DFT results

crystal; space group; case; lab value; method; remark; result
orthorhombic Co3MoLi4P4; Amm2; -; -; PBE; -; "density 4.180 g/cm³; mean distance to the nearest neighbour 2.360 Å; lattice constant a 3.720 Å; lattice constant b 7.574 Å; lattice constant c 11.97 Å; mean distance from the Co site to its 4 nearest neighbours 2.262 Å"
hexagonal In2Ni3Cu; P-6m2; -; -; MACE-MPA-0 (machine-learned potential); -; lowest optical phonon at the zone centre (negative if imaginary) 47.76 cm⁻¹
tetragonal Ga4Ni13Co2V; P4/mmm; -; -; PBE; -; largest spin moment on one atom 1.280 μB
trigonal ordered Sn0.8125Si0.1875; P3m1; -; -; MACE-MPA-0 (machine-learned potential); -; volume 32.5 Å³/atom
tetragonal VTiHf2N4; P4mm; -3.6% [100] uniaxial strain; -; r2SCAN; doubtful; energy relative to the unstrained cell 20.18 meV/atom
TaVC2; P4/mmm; -; -; PBE; -; "density of states within about 0.2 eV of the Fermi level 0.508 states/eV per atom; mean Fermi velocity 5.179 10⁵ m/s; shear modulus (Hill average) 211.6 GPa; Young's modulus (Hill average) 516.5 GPa; elastic constant C11 588.2 GPa; elastic constant C12 204.2 GPa"
PtSSe; -; two-dimensional structure, biaxial in-plane strain ε = -2%; -; PBEsol; doubtful; electron affinity 4.76 eV
honeycomb IrNa2O3; -; +0.75% [100] uniaxial strain; IrNa2O3 (C2/m): ordered moment 0.22 μB (for Ir, at a low temperature, by neutron diffraction, on a single crystal); PBE; -; "density of states within about 0.4 eV of the Fermi level 0.470 states/eV per atom; spin polarisation near the Fermi level -42.16 %; largest spin moment on one atom 0.608 μB; energy relative to the unstrained cell 0.210 meV/atom; uniaxial stress, positive in tension 1.081 GPa"
hexagonal Al2PtMn6; P-62m; -; -; PET-OMat-S (machine-learned potential); -; "shear modulus (Hill average) 39.40 GPa; Young's modulus (Hill average) 94.16 GPa; elastic constant C11 173.3 GPa; elastic constant C12 83.29 GPa; elastic constant C13 -29.67 GPa; elastic constant C33 116.1 GPa"
monoclinic GaBiO3; C2/m; -; -; PBE; -; volume 13.8 Å³/atom
rhombohedral PbBaF2I2; R-3m; -; -; SevenNet-0 (machine-learned potential); -; bulk modulus 24 GPa
Mg2SO; P4/mmm; -; -; HSE06@PBE; -; theoretical band gap 4.62 eV
MgTe; P63mc; +3% uniaxial strain along [11-20]; unstrained MgTe (phase not stated): density 3.86 g/cm³; PBEsol; -; "lattice constant a 4.544 Å; lattice constant c 14.73 Å; density 3.748 g/cm³; mean distance to the nearest neighbour 2.790 Å; shortest distance from Mg to its first shell of neighbours 2.788 Å; longest distance from Mg to its first shell of neighbours 2.807 Å"
tetragonal ordered GaP0.4As0.6; I-4m2; biaxially strained by -2.4% in the (001) plane; unstrained GaP0.4As0.6 (alloy, F-43m): band gap 1.91 eV (300 K); LDA; -; theoretical smallest direct gap 1.103 eV
willemite-II Si3N4; -; -; Si3N4 (β, P63): formation enthalpy -827.8 kJ/mol; PBEsol; -; energy of formation -1.18 eV/atom
ZrNbC; P2/m; -; -; LDA; -; "density 7.255 g/cm³; mean distance to the nearest neighbour 2.180 Å; lattice constant a 5.204 Å; lattice constant b 3.221 Å; lattice constant c 5.469 Å; β of the conventional cell 101.7 °"
orthorhombic HfGeTi2O8; Pmm2; biaxially strained by -3% in the (001) plane, cell otherwise fixed; -; HSE06; -; theoretical band gap 4.30 eV
cubic Mo3TaC4; Pm-3m; cell parameters taken from TaTi3C4; -; SevenNet-0 (machine-learned potential); -; "shear modulus (Hill average) 55.04 GPa; Young's modulus (Hill average) 156.6 GPa; elastic constant C11 494.8 GPa; elastic constant C12 257.8 GPa; elastic constant C44 31.05 GPa; Poisson's ratio (Hill average) 0.422"
monoclinic ordered Ga1.5Al0.5O3; Cm; +1.5% [001] uniaxial strain; -; PBEsol; -; "lattice constant a 12.10 Å; lattice constant b 3.025 Å; lattice constant c 5.854 Å; density 5.308 g/cm³; mean distance to the nearest neighbour 1.841 Å; shortest distance from Ga to its first shell of neighbours 1.829 Å"
Ba2CuWO6; Fm-3m; -; -; PBEsol; -; net moment 0.10 μB/atom
rhombohedral MnPb2Re6O18; R-3m; -; -; PBE+U; -; net moment 0.28 μB/atom
YInN2; P4/nmm; +0.8% uniaxial strain along [110]; -; HSE06@PBE; -; theoretical smallest direct gap 1.873 eV
monoclinic Al3YN4; Cm; cell parameters taken from InAl3N4; -; PBEsol; -; static permittivity 10.2
NaMnF4; Cmmm; -; -; PBEsol; -; energy of formation -2.54 eV/atom
In3Ga2P5; R3m; -4.5% biaxial strain in the (0001) plane; -; GFN1-xTB (tight binding); -; "energy relative to the unstrained cell 44.07 meV/atom; mean in-plane stress, positive in tension -6.706 GPa"
orthorhombic ordered Mg0.5Cd0.5SnO2; Amm2; -; -; MACE-MPA-0 (machine-learned potential); doubtful: it relaxed to a cell whose proportions differ from the given one's by over 8%; energy of formation -1.52 eV/atom
CsCl-type RuSi; Pm-3m; strained +1.2% in shear between [001] and [110]; -; PBEsol; -; lowest optical phonon at the zone centre (negative if imaginary) 224.0 cm⁻¹
SnSi3; Pmma; -; -; PBE; -; density of states within about 0.2 eV of the Fermi level 0.150 states/eV per atom
rhombohedral SnCd4SeTe4; R3m; -; -; PBEsol; -; energy of formation -0.31 eV/atom
gamma-InSe; R3m; +1% biaxial strain in the (0001) plane; -; LDA; -; lowest optical phonon at the zone centre (negative if imaginary) 39.41 cm⁻¹
cubic ordered InSb0.25P0.75; P-43m; biaxially strained by +2.4% in the (001) plane; -; LDA; without LO-TO splitting; top optical phonon 297 cm-1
wurtzite CdTe; P6_3mc; relaxed from Cmc2_1; CdTe (sphalerite, F-43m): Debye temperature 164 K (0 K); PBE; -; elastic Debye temperature 155.2 K